Crystal, Symmetry, Theory, Result, measured
Rb2In2As2O, C2/m, MACE-MPA-0 (machine-learned potential), "GH 13.50 GPa; E_Hill 34.42 GPa; Voigt-Reuss-Hill Poisson ratio ν_VRH 0.274; polycrystalline P-wave velocity 3.015 km/s; speed of sound (shear waves, polycrystal) 1.681 km/s; Debye temperature derived from elastic moduli 183.3 K", -
Y2VIr3, R-3m, PET-OMAD-S (machine-learned potential), GH 72.25 GPa; E_Hill 190.6 GPa; stiffness matrix element C11 305.3 GPa; stiffness matrix element C12 97.91 GPa; stiffness matrix element C13 116.4 GPa; stiffness matrix element C33 304.4 GPa, -
SnO2, Fd-3m, r2SCAN meta-GGA, GH 59.24 GPa; E_Hill 147.5 GPa; stiffness matrix element C11 149.5 GPa; stiffness matrix element C12 69.74 GPa; stiffness matrix element C44 77.24 GPa; Voigt-Reuss-Hill Poisson ratio ν_VRH 0.245, "SnO2 (P42/mnm): shear modulus 98 GPa (polycrystal, 293 K), Young's modulus 263 GPa (298 K), Poisson's ratio 0.29 (single crystal, Voigt-Reuss-Hill average of ultrasonic elastic constants)"
BaAu2GaAl, I-4m2, PET-OMAD-S (machine-learned potential), GH 20.36 GPa; E_Hill 55.50 GPa; stiffness matrix element C11 109.2 GPa; stiffness matrix element C12 54.44 GPa; stiffness matrix element C13 45.78 GPa; stiffness matrix element C33 98.85 GPa, -